Computed values

crystal, symmetry, case, functional, E_vac − E_CBM [eV], experimental value
Li3 P1 S4, "I4̄2m, tetragonal", "(100) face, 5.5 Å film", PBEsol, 3.02, -
C5 Ge1, "P3m1, trigonal", "(112̄0) face, 5.5 Å film", HSE03, 4.94, -
BiSeI, Pnma, "(010) surface, 6.3 Å film", RPBE, 4.07, "BiSeI (Pnma): electron affinity = 4.1 eV (film, UPS ionisation energy minus the measured optical gap)"
ordered Sb₂Se₁.₅S₁.₅, "P2/m, monoclinic", "atomically thin sheet, 2 layers", PBEsol+D3(BJ), 5.11, -
ordered In₀.₅Al₀.₅Sb, "R3m, rhombohedral", "(112̄0) face, 4.4 Å film", PBEsol, 3.60, -
Al1 Ga1 P3 Tl1, "Imm2, orthorhombic", "(010) face, 6.0 Å film", HSE06@PBE, 4.57, -
ordered Hf₀.₅Zr₀.₅O₂, "I4̄m2, tetragonal", "(100) face, 4.0 Å film", PBEsol, 2.83, -
As1 Bi1 Ga1 In1, "R3m, rhombohedral", "(112̄0) face, 8.8 Å film", r2SCAN+D4, 3.82, -